When titanium silicide (TiSi) [Cmmm, orthorhombic] (-3.6% [001] uniaxial strain) is calculated with PBEsol, the volume is 14 Å³/atom.
When WMoO6 [P4/mmm] (at 7.5 GPa) is calculated with PET-MAD-S 1.6 (machine-learned potential), the volume is 13 Å³/atom.
We ran LDA on AlBAs2 [R3m, rhombohedral] and found that its volume is 18 Å³/atom.
We ran PET-OMAD-S (machine-learned potential) on scandium titanium nitride (ScTi3N4) [Pm-3m, cubic] and found that its volume is 10 Å³/atom.
When zinc-blende GaBi [F-43m, cubic] is calculated with PBE, the volume is 34 Å³/atom.
When calcium copper vanadium oxide (CaCuV4O12) [P-1, triclinic] (under biaxial strain of +0.75% in the (001) plane) is calculated with PBE, the volume is 14 Å³/atom.
As measured, Tl (P63/mmc) has a volume of 28.04 Å³/atom (5 K, diffraction). We ran PBEsol on Tl [P63/mmc] (remark: doubtful: the k-mesh, or the interpolation on it, may be too coarse) and found that its volume is 29 Å³/atom.
When gold gallium chloride (AuGaCl4) [Cmmm, orthorhombic] is calculated with PBE+D3(BJ), the volume is 24 Å³/atom.
Experimentally, unstrained RhSi (P21/c) has a volume of 13.04 Å³/atom (diffraction). We ran PET-OMAD-S (machine-learned potential) on rhodium silicide (RhSi) [P21/c, monoclinic] (-2.4% [001] uniaxial strain) and found that its volume is 13 Å³/atom.
We ran PET-OMAD-S (machine-learned potential) on tin cadmium selenide (SnCdSe2) [P3m1, trigonal] and found that its volume is 32 Å³/atom.
We ran SevenNet-l3i5 (machine-learned potential) on Al4SbAs3 [Amm2, orthorhombic] and found that its volume is 25 Å³/atom.
When niobium tungsten vanadium silicide (NbW2VSi5) [Cm, monoclinic] is calculated with rev-vdW-DF2, the volume is 14 Å³/atom.
When A15 Nb3Al [Pm-3n, cubic] (under biaxial strain of +0.5% in the (110) plane) is calculated with r2SCAN, the volume is 17 Å³/atom.
We ran MACE-MPA-0 (machine-learned potential) on Zr2Ge2TeO [P4mm, tetragonal] (P = 10 GPa) and found that its volume is 17 Å³/atom.
When TaMn6Al3As3 [P-6m2] (-1.2% biaxial strain in the (0001) plane) is calculated with MACE-MPA-0 (machine-learned potential), the volume is 14 Å³/atom.
When tungsten molybdenum oxide (W3MoO12) [I4mm, tetragonal] (P = 4 GPa) is calculated with PBEsol, the volume is 14 Å³/atom.